Simulation summary

Compound	Symmetry	Method	Remark	V/N [A^3/atom]	measured
TaV₅Ni₂	#115	SOGGA	-	13	-
Pd₂Co₃NiSn₈	#1	MACE-MPA-0 (machine-learned potential)	-	19	-
AgRh₅Co₆Al₄	#8	r²SCAN	doubtful: it relaxed to a cell whose proportions differ from the given one's by over 8%	13	-
Co₄Cu₃PtNi₆	#1	GGA-PBEsol	-	11	-
Zr₆CO₂	#162	SevenNet-0 (machine-learned potential)	-	17	-
Sn2STe	Pmc21	optB88-vdW	-	31	-
TaNb₂Si₂	#127	GGA-PBEsol	-	16	-
FeIr2Ga4	C2/m	HSE	doubtful	15	-
Be₂MgZnGe₄N₈	#6	GGA-PBEsol	-	10	-
MgCd₃Se₄	#215	MACE-MPA-0+D3(BJ) (machine-learned potential)	-	28	-
SiGeBi₂Te₆	#157	MACE-MPA-0+D3(BJ) (machine-learned potential)	-	32	-
cubic Zr₂C	-	r²SCAN+SOC	-	17	-
Cs2SnBrClI2	C2/m	DFT-LDA	-	40	-
delta-Al₃Ni₂	#164	GAM	-	14	-
Rh5NiIn6	P2/m	r²SCAN	-	16	-
SrO₂	#15	r²SCAN	-	15	SrO2 (I4/mmm): volume 13.76 Å³/atom (diffraction)
MnCoCuNi	Pmmm	BEEF-vdW	doubtful	12	-
Co₅Te₆	#148	HSE	doubtful: a missing or small moment may come from starting with too little spin, or none	19	-
KRb₄AuO₂Te	#123	HSE	-	33	-
Ba₃As	#166	GGA-PBEsol	-	54	-
B2S2O9	C2	r²SCAN+D3(BJ)	-	11	-
K₄Pd₂H₆BrCl	#44	PET-OMat-S (machine-learned potential)	-	20	-
TiRu₂Si	#225	HISS+SOC	-	13	-
FeTaNbO₆	#8	HSE	-	12	-